With r2SCAN+rVV10, we obtain for CuAuGeSe3 in #29 an atomic volume of 23.7 Å³ per atom.
Calculations on Zn2GeN2 in #141 with r2SCAN meta-GGA yield an atomic volume of 12.9 Å³ per atom.
Calculations on Ca2GaSnN3 in P21/m with r2SCAN meta-GGA yield an atomic volume of 15.6 Å³ per atom.
Calculations on SrCu2O2 (strontium copper oxide) in #141 with r2SCAN meta-GGA yield an atomic volume of 14.6 Å³ per atom.
Calculations on BaCu4O5 (barium copper oxide) in #83 with r2SCAN meta-GGA yield an atomic volume of 14.8 Å³ per atom.
With r2SCAN meta-GGA, we obtain for LaAl2 in I41/amd an atomic volume of 25.7 Å³ per atom.
With r2SCAN+rVV10, we obtain for W2Au3P5 (tungsten gold phosphide) in #6 (NM calculation) an atomic volume of 15.9 Å³ per atom.
With r2SCAN meta-GGA, we obtain for Nb4B (niobium boride) in #63 an atomic volume of 15.4 Å³ per atom.
Calculations on Hf3P4 (hafnium phosphide) in #164 with r2SCAN+rVV10 yield an atomic volume of 18.8 Å³ per atom.
When V2MoO8 (Cmm2) is measured, the volume is 13.18 Å³/atom (diffraction). With r2SCAN meta-GGA, we obtain for V2MoO8 (vanadium molybdenum oxide) in #12 an atomic volume of 12.5 Å³ per atom.
With r2SCAN meta-GGA, we obtain for RbTiTe2 in R-3m an atomic volume of 32.2 Å³ per atom.
With r2SCAN+U, we obtain for Cs23Ca3GdNi4F48 in #8 an atomic volume of 21.7 Å³ per atom.